tetragonal K3Fe2F7 (I4/mmm) by PBE+U => enthalpy of formation -2.84 eV per atom
Li2ZrMoO6 (R-3) by HSE06@PBE => calculated direct band gap 4.257 eV
CrWN2 (Pmm2), -2% uniaxial strain along [010] by GGA-PBE => V/N 9.2 Å^3/atom
rhombohedral TaCuAl10 (R-3), -2% axial strain in the [0001] direction by EAM (force field) (remark: doubtful: it relaxed to a cell whose proportions differ from the given one's by over 8%) => E_strain 1.969 meV atom⁻¹, tension-positive uniaxial stress -1.938 GPa
YLiS2O8 (Amm2), at 15 GPa by PBE0@PBE => calculated direct band gap 8.585 eV
monoclinic FeMoSi2 (P2_1), +2% equibiaxial strain in (001) by GGA-PBEsol => distance from molybdenum to the furthest atom in its first coordination sphere 2.893 Å, out-of-plane strain ε_⊥ for the (001) orientation -1.867 %
cubic yttrium monoselenide (Fm-3m), fixed YTe cell by DFT-LDA (remark: without LO-TO splitting) => highest optical phonon frequency at Γ 140 1/cm
trigonal PbGe (P3m1) by PET-OMAD-S (machine-learned potential) => V/N 31.6 Å^3/atom
tetragonal Cu2CdTiTe4 (I-42m), +1% axial strain in the [110] direction by GGA-PBE => V/N 29.7 Å^3/atom
orthorhombic Pd2InSb (Pmn2_1) by MS2 (remark: doubtful: it includes the strain energy of another functional's geometry) => enthalpy of formation -0.53 eV per atom
monoclinic In4GaAlN6 (Cm), +2% axial strain in the [001] direction by HSE06@PBE => calculated direct band gap 1.264 eV
tetragonal erbium niobate (I-4m2), +2% equibiaxial strain in (001) by r2SCAN meta-GGA (remark: doubtful: the average over energy may be far from the value at the Fermi level itself, and can even change the other way) => electronic DOS in a window of about ±0.2 eV centered on the Fermi energy 0.918 states/eV per atom
FeSi-type ruthenium monosilicide, -2.25% equibiaxial strain in (001) by GW (G0W0 from PBEsol) (remark: doubtful: the step to a band edge, which was taken from another method's bands, may not hold here) => calculated bandgap energy 0.19 eV; vs measured: unstrained RuSi (P213): band gap = 0.26 eV (electrical transport)
Sc2GeHfO7 (Cm), +2% biaxial strain in the (001) plane by revTPSS => V/N 14.0 Å^3/atom
HfGeO4 (P21/c) by GGA-PBE => B_0 204 GPa; vs measured: HfGeO4 (I41/a): bulk modulus = 242 GPa (high-pressure angle-dispersive powder X-ray diffraction)
orthorhombic TaWN2 (Pmm2), +0.75% equibiaxial strain in (001) by MACE-MPA-0 (machine-learned potential) => V/N 10.4 Å^3/atom